Pb3Sn3Se2S4 in P1, #1 was studied in BEEF-vdW, where its mean atomic volume equals 29.5 Å³/atom.
Mg2Zn2S3Te in Amm2, #38 (at a pressure of 4 GPa) was studied in r²SCAN, where its mean atomic volume equals 22.0 Å³/atom.
TiZn2Si in C2/m, #12 was studied in r2SCAN+D3(BJ)-ATM, where its mean atomic volume equals 13.8 Å³/atom.
InLaYAl in F-43m, #216 was studied in HSE, where its mean atomic volume equals 27.1 Å³/atom.
Nb4Mo in I4/m (-0.5% biaxial strain in the (001) plane) was studied in r²SCAN, where its mean atomic volume equals 17.4 Å³/atom.
ScIn2AlN4 in R3m (+2% biaxial strain in the (0001) plane) was studied in r²SCAN, where its mean atomic volume equals 11.6 Å³/atom.
Within MACE-MPA-0 (machine-learned potential), GeGa2O4 in Ama2, #40 is found to have a mean atomic volume of 15.5 Å³/atom.
Within HSE12s, ScHfGe4 in Pm is found to have a mean atomic volume of 18.0 Å³/atom.
KLaZr2O6 in P4/mmm, #123 was studied in r²SCAN, where its mean atomic volume equals 14.1 Å³/atom.
Mg2YBiO6 in R3 was studied in HISS, where its mean atomic volume equals 12.0 Å³/atom.
Within r²SCAN, Tl2PbI3Cl in Cm, #8 is found to have a mean atomic volume of 44.1 Å³/atom.
When unstrained KAuO2 (Pmmm) is measured, the volume is 15.75 Å³/atom (diffraction). Within optB88-vdW, KAuO2 in Cmcm, #63 ((001) in-plane biaxial strain of +1.5%) is found to have a mean atomic volume of 19.6 Å³/atom.